Q: What does r2SCAN meta-GGA give for cubic BaSrCaMoO<sub>6</sub> (space group F-43m, No. 216)?
A: The formation energy is -2.90 eV/atom.

Task: estimate the r2SCAN meta-GGA result for monoclinic In<sub>2</sub>SeS<sub>2</sub> (space group Cc, No. 9).
Answer: formation energy -0.72 eV/atom

Task: estimate the HSE06 hybrid DFT result for tetradymite (Bi<sub>2</sub>Te<sub>2</sub>S).
Answer: calculated band gap 0.60 eV
Experimentally, Bi2Te2S (R-3m) has a band gap of 0.22 eV (polycrystal, from the Seebeck coefficient against temperature).

Q: What does r²SCAN+rVV10 give for scheelite-type CaMoO<sub>4</sub>?
A: The bulk modulus is 90 GPa.
Experimentally, it has a bulk modulus of 81 GPa (powellite, single crystal, 298 K, adiabatic).

Task: estimate the HSE06, as a correction to r²SCAN+rVV10 result for a (010) slab of monoclinic LaGaSe<sub>2</sub> (space group Pm, No. 6) (remark: a learned potential puts a cut that couldn't be used 0.07 J/m² lower).
Answer: ionisation energy by HSE06 4.65 eV and electron affinity by HSE06 at the most stable face 3.79 eV

Task: estimate the HSE06 hybrid DFT result for tetragonal ordered Mg<sub>0.5</sub>Cd<sub>0.25</sub>Zn<sub>0.25</sub>S (space group I-42m, No. 121).
Answer: calculated band gap 3.46 eV

Q: What does r²SCAN+U give for orthorhombic FeAlF<sub>5</sub> (space group Immm, No. 71)?
A: The calculated least direct gap is 3.83 eV.

Task: estimate the r2SCAN meta-GGA result for the (011) surface of CaYMg6 (space group Amm2) (remark: on the second side of (011), nearest to Mg).
Answer: energy of H2's fragments side by side in r2SCAN -1.36 eV